Simulation summary

Task: estimate the PBEsol result for Ba3SnS4 (Pmm2) (at 6 GPa).
Answer: average volume per atom 25.8 Å³ per atom

Task: estimate the r2SCAN+rVV10 result for Mo3IrRhAl3 (P3m1).
Answer: average volume per atom 15.5 Å³ per atom

Q: What does PBEsol give for CaHgSe2 (R-3m)?
A: The average volume per atom is 24.4 Å³ per atom.

Task: estimate the HSE12 result for CaIn4BiSb (Cm) (remark: doubtful: it relaxed to a cell whose proportions differ from the given one's by over 8%).
Answer: average volume per atom 28.2 Å³ per atom

Task: estimate the rVV10 result for Y2ZnNi3 (R-3m).
Answer: average volume per atom 16.6 Å³ per atom

Q: What does PET-MAD-S 1.6 (machine-learned potential) give for rhombohedral barium bismuth oxide (+2.25% biaxial strain parallel to (11-20))?
A: The average volume per atom is 16.8 Å³ per atom.
Experiment gives unstrained BaBiO3 (R-3) a volume of 16.52 Å³/atom (diffraction).

Task: estimate the r2SCAN result for SrCuN (P42/mmc).
Answer: average volume per atom 17.4 Å³ per atom
Experimentally, SrCuN (Pnma) has a volume of 17.92 Å³/atom (diffraction).

Q: What does LDA give for damiaoite (PtIn2) (-1.2% biaxial strain parallel to (111))?
A: The average volume per atom is 20.9 Å³ per atom.
Experimentally, unstrained PtIn2 (Fm-3m) has a volume of 21.48 Å³/atom (diffraction).

Q: What does PBEsol give for MnRu2Sn (Fm-3m) (remark: not the ground state)?
A: The average volume per atom is 14.5 Å³ per atom.

Task: estimate the SCAN result for LiIBr2 (P63/mmc).
Answer: average volume per atom 31.1 Å³ per atom

Task: estimate the SevenNet-0 (machine-learned potential) result for In4NPAs2 (R3m).
Answer: average volume per atom 25.1 Å³ per atom

Q: What does PET-OMat-S (machine-learned potential) give for TiSn (P63/mmc)?
A: The average volume per atom is 22.2 Å³ per atom.